Compound  Symmetry  System  Method  Remark  Result  expt.
trigonal Nb2 Ti1  P-3m1  spin-orbit: if heavy  r2SCAN with the coupling to phonons  -  γ (r2SCAN, with SOC correction if any) 24.43 mJ/(mol K²)  -
Mg2PbAs2  P-3m1  temperature: 300  DFT-PBEsol  -  largest principal value of the PBEsol BTE lattice thermal conductivity tensor at 300 K 1.46 W m⁻¹ K⁻¹; PBEsol-BTE mean phonon thermal conductivity at 300 K neglecting phonon-isotope scattering 1.43 W m⁻¹ K⁻¹; 4ph share of the total scattering rate of heat-carrying phonons in a PBEsol phonon BTE calculation at 300 K 13.0 %; PBEsol BTE phonon MFP at 50% thermal conductivity accumulation at 300 K 36.9 nm; PBEsol lattice thermal conductivity κa at T = 300 K from the Peierls–Boltzmann equation 1.46 W m⁻¹ K⁻¹; b-axis lattice thermal conductivity κ_lat at 300 K (PBEsol, phonon BTE) 1.46 W m⁻¹ K⁻¹  -
tetragonal Al1 Au1 In2 Li2 Pd2 Ti3  I-4m2  (316) face  DFT-r2SCAN  may be polar  specific surface energy 1.6 J/m^2  -
orthorhombic Ge3 In3 Li2  Imm2  (100) face  DFT-PBEsol  -  specific surface energy 0.7 J/m^2  -
ZrCuSiAs-type LaZnAsO  P4/nmm  -  DFT-HSE06  -  calculated min. direct gap 1.31 eV  band gap 1.5 eV (tetragonal ZrCuSiAs-type, quoted from earlier work)
ScTaB4  Immm  -  DFT-r2SCAN  -  modulus of elasticity in shear 257 GPa; elastic modulus 580 GPa  -
tetragonal Fe2 Si2 Th1  I4/mmm  -  DFT-PBEsol  -  calculated band gap 0.0 eV  -
rhombohedral B2 Hf1 O6 Sr1  R-3  -  DFT-r2SCAN  -  magnetic moment 0.0 μB per atom  -